First-principles data

Crystal	Symmetry	System	measured	Theory	Remark	Result
orthorhombic ScTaO₄ (scandium orthotantalate)	Cmc2₁	external pressure of 6 GPa	-	PET-OMat-S (machine-learned potential)	-	volume 12.4 Å³ per atom
tetragonal MoWO₆	P4mm	external pressure of 9 GPa	-	DFT (PBEsol)	-	volume 13.3 Å³ per atom
Fe2Co2PtNi7	Pmm2	-	-	PET-OMat-S (machine-learned potential)	-	volume 11.4 Å³ per atom
rhombohedral Cd₄NaAs₃	R-3m	-	-	DFT-LDA	doubtful: it includes the strain energy of another functional's geometry	formation energy -0.16 eV per atom
monoclinic SnSi₅Ge₅C	Cm	-	-	DFT-LDA	doubtful: it includes the strain energy of another functional's geometry	formation energy 0.12 eV per atom
W (wolfram)	-	ε_biax = -4.5% in the (001) plane	unstrained W (Im-3m): volume 15.85 Å³/atom (298 K, diffraction)	rVV10	-	volume 15.6 Å³ per atom
RbF (rubidium fluoride)	-	sheet	-	r2SCAN meta-GGA	-	electron affinity 0.37 eV
rhombohedral CdGeN₂ (cadmium germanium nitride)	R3m	external pressure of 12 GPa	-	DFT (PBEsol)	-	volume 12.4 Å³ per atom
W3Zr5Si6Ge2	Pmm2	-	-	r2SCAN+rVV10	-	theoretical band gap 0.00 eV
monoclinic CrCsP₂Se₇	C2	-	-	SCAN	-	largest spin moment on one atom 2.971 μB
tetragonal Sr₂AlTaO₆ (strontium aluminum tantalate)	P4/mmm	-	-	DFT (PBE)	-	formation energy -3.03 eV per atom
orthorhombic AlGaIn₂As₂P₂	Pmm2	-	-	DFT-LDA	-	longest distance from Al to its first shell of neighbours 2.445 Å
orthorhombic InSc₅N₆	Cmmm	under +1.5% shear between [100] and [001]	-	DFT-LDA	doubtful: the gap is so narrow that the bands may be inverted	electron effective mass 0.26 electron masses
orthorhombic Sn₂Cs₂Cl₃Br₃	Pmm2	ε_biax = -1.2% in the (001) plane	unstrained CsSnCl1.5Br1.5 (alloy, Pm-3m): band gap 2.26 eV (diffuse reflectance)	HSE06 hybrid DFT	-	theoretical band gap 1.24 eV
trigonal Al₂PAs	P3m1	-4.5% biaxial strain in (11-20), no Poisson relaxation	-	HSE06@PBE	-	theoretical smallest direct gap 2.553 eV
orthorhombic GeSiO₄	Cmmm	ε_biax = -1.5% in the (001) plane	-	rigid-ion Morse (force field)	-	energy relative to the unstrained cell 6.277 meV/atom; mean in-plane stress, positive in tension -7.812 GPa
LaPd2Sb2	P4/nmm	-	-	DFT (PBE)	-	formation energy -0.86 eV per atom
BaZrSi3O9	P-6c2	-4.5% biaxial strain in the (0001) plane	-	HSE06 hybrid DFT	-	theoretical smallest direct gap 6.755 eV
SnS₂ (stannic sulfide)	-	sheet	-	HSE06 hybrid DFT	-	electron affinity 4.88 eV
rhombohedral Ni₂Al₃	R-3m	+2% axial strain in the [0001] direction	-	PET-OMat-S (machine-learned potential)	-	volume 13.7 Å³ per atom
GaP	R-3m	+1% biaxial strain in the (11-20) plane	unstrained GaP (zinc blende, F-43m): highest zone-centre phonon 367.3 cm⁻¹ (300 K, Raman scattering)	r2SCAN meta-GGA	without LO-TO splitting	highest zone-center phonon 454 cm⁻¹
orthorhombic PdPtFe₂	Cmcm	-	-	DFT (PBE)	-	magnetic moment 1.66 μB per atom
C	Fd-3m	+0.75% biaxial strain in the (111) plane	unstrained C (diamond, Fd-3m): highest zone-centre phonon 1332 cm⁻¹ (single crystal, T2g, Raman)	DFT (PBE)	without LO-TO splitting	highest zone-center phonon 1288 cm⁻¹
tetragonal LaAlO₃ (lanthanum aluminium oxide)	I4/mcm	-	LaAlO3 (Pm-3m): volume 11.08 Å³/atom (diffraction)	PET-MAD-S 1.6 (machine-learned potential)	-	volume 10.8 Å³ per atom
cubic CsTlCl₃ (cesium thallium trichloride)	Fm-3m	ε_biax = -3% in the (001) plane	-	DFT (PBEsol)	-	hole mass (harmonic mean over directions) 0.460 m_e; energy relative to the unstrained cell 11.61 meV/atom; mean in-plane stress, positive in tension -1.811 GPa
rhombohedral CdMgGeSiO₆	R3	ε_biax = +3% in the (0001) plane	-	r2SCAN meta-GGA	-	lattice constant a 5.097 Å; lattice constant c 13.96 Å; density 5.288 g/cm³; mean distance to the nearest neighbour 1.901 Å; shortest distance from Mg to its first shell of neighbours 2.079 Å; longest distance from Mg to its first shell of neighbours 2.228 Å
tetragonal InBN₂	P-4m2	+1.5% axial strain in the [110] direction	-	PET-MAD-S 1.6 (machine-learned potential)	without LO-TO splitting	highest zone-center phonon 898 cm⁻¹
Si₃C₅	-	sheet	-	HSE06@PBE	doubtful	electron affinity 3.80 eV
Cu2SnPd	P-6m2	-	-	DFT (PBE)	-	theoretical band gap 0.00 eV
monoclinic SnSiO₄	Pc	ε_biax = -2% in the (001) plane	-	rigid-ion Morse (force field)	doubtful: it relaxed to a cell whose proportions differ from the given one's by over 8%	volume 16.2 Å³ per atom
cubic RuHfCaSrO₆	F-43m	-	-	DFT (PBE)	-	formation energy -2.55 eV per atom
Mn2PCl	R3m	-	-	DFT (PBEsol)	-	largest spin moment on one atom 3.655 μB